First-principles data

rock-salt lead monotelluride by PBEsol => volume 33.3 Å³/atom; vs experimental value: volume = 33.61 Å³/atom (298 K, diffraction)
3R-CaSi2 in R-3m, at 2 GPa by PBE => volume 21.9 Å³/atom; vs experimental value: CaSi2 (P-3m1) at ambient pressure: volume = 22.25 Å³/atom (diffraction)
strontium disilicide in P-3m1, trigonal by WC => volume 23.1 Å³/atom; vs experimental value: SrSi2 (P4332): volume = 23.04 Å³/atom (diffraction)
HfNiGe in F-43m, cubic by PET-OMat-S (machine-learned potential) => volume 16.7 Å³/atom
ordered Si0.5Ge0.5 in P-6m2, hexagonal, (10-10) biaxial strain, ε = -2.4% by Tersoff (force field) => volume 20.6 Å³/atom
CaZn2Sb2 in P-3m1, at 3 GPa by r²SCAN => volume 24.2 Å³/atom; vs experimental value: CaZn2Sb2 (P-3m1) at ambient pressure: volume = 25.50 Å³/atom (diffraction)
magnesite (magnesium carbonate) in R-3c, rhombohedral, (10-10) biaxial strain, ε = +0.8% by LDA => volume 9.2 Å³/atom; vs experimental value: unstrained MgCO3 (R-3c): volume = 9.31 Å³/atom (297 K, diffraction)
wurtzite boron monophosphide in P63mc, hexagonal by PET-OMat-S (machine-learned potential) => volume 11.8 Å³/atom; vs experimental value: BP (F-43m): volume = 11.68 Å³/atom (diffraction)
sudburyite (PdSb) in P63/mmc by r²SCAN => volume 20.6 Å³/atom; vs experimental value: volume = 20.10 Å³/atom (diffraction)
zinc-blende ZnSe, ε_[001] = +1%, uniaxial by PET-OMat-S (machine-learned potential) => volume 23.7 Å³/atom; vs experimental value: unstrained ZnSe (F-43m): volume = 22.76 Å³/atom (diffraction)
WC-type niobium(III) nitride by RPBE => volume 11.1 Å³/atom; vs experimental value: volume = 10.44 Å³/atom (diffraction)
GaBAs2 in P-4m2, +1.2% biaxial strain in the (001) plane by MS2 => volume 18.2 Å³/atom
B2AsSb in R3m, rhombohedral, ε_[0001] = -0.75%, uniaxial by PBEsol => volume 15.6 Å³/atom
ScGaAlN3 in I4mm by PET-MAD-S 1.6 (machine-learned potential) => volume 9.7 Å³/atom
AlB2-type yttrium diboride by PBEsol => volume 11.8 Å³/atom; vs experimental value: volume = 11.98 Å³/atom (diffraction)
2H-SiC in P63mc by PET-OMat-S+D3(BJ) (machine-learned potential) => volume 10.3 Å³/atom; vs experimental value: volume = 10.34 Å³/atom (diffraction)